DFT results

* orthorhombic Ga2Al2P3As (Amm2, orthorhombic): HSE06@PBE theoretical band gap 2.00 eV
* monoclinic RhCu3Al8 (C2, monoclinic), (001)-plane biaxial strain: +1.2%: LDA theoretical band gap 0.00 eV
* monoclinic Mg2Cd2Te3Se (C2, monoclinic), (001)-plane biaxial strain: -1%: PBEsol theoretical band gap 1.36 eV
* wurtzite cadmium(II) selenide (P63mc, hexagonal), (0001)-plane biaxial strain: +0.75%: HSE06 theoretical band gap 1.63 eV [experiment: unstrained CdSe (α, P63mc): band gap 1.74 eV (298 K)]
* ScAlTa2O8 (Imm2): HSE06 theoretical band gap 4.28 eV
* monoclinic TaSiC2 (Pm, monoclinic), (001)-plane biaxial strain: +2%: PBE theoretical band gap 0.00 eV
* trigonal Hf2Si6C5Ge3 (P3m1, trigonal): r2SCAN theoretical band gap 0.00 eV
* rhombohedral MgSnSSe (R3m, rhombohedral), lattice fixed to that of MgPbSSe: HSE06 theoretical band gap 0.95 eV
* monoclinic PbGe3Se4 (Pm, monoclinic): PBEsol theoretical band gap 0.60 eV
* TiAl (P4/nmm), +2% uniaxial strain along [110]: PBEsol theoretical band gap 0.00 eV [experiment: unstrained TiAl (P4/mmm): band gap 0 eV (metallic, no gap)]
* monoclinic Cs2BiAsO4 (C2, monoclinic): HSE06 theoretical band gap 3.36 eV
* monoclinic Sb2As2Se3Te3 (Pm, monoclinic): LDA (remark: doubtful: the gap is so narrow that the bands may be crossed or inverted) theoretical band gap 0.14 eV
* low quartz (silicon(IV) oxide), (0001)-plane biaxial strain: -2%: HSE06@PBE theoretical band gap 7.63 eV [experiment: unstrained SiO2 (quartz, P3121): band gap 9.0 eV (approximate)]
* hexagonal cupric selenide (P63mc, hexagonal): PBE+D4 theoretical band gap 0.00 eV
* wurtzite SiGe (P63mc, hexagonal), uniaxial strain ∥ [11-20]: -2.4%: LDA (remark: doubtful: the gap is so narrow that the bands may be crossed or inverted) theoretical band gap 0.14 eV [experiment: Si0.5Ge0.5 (alloy, amorphous): optical gap 1.43 eV (film, hydrogenated a-Si,Ge:H, about 50 at.% Ge, magnetron sputtered, Tauc plot)]
* tetragonal Ti3ZrO8 (P-4m2, tetragonal), lattice fixed to that of Hf3ZrO8: GW (G₀W₀@PBE) theoretical band gap 3.11 eV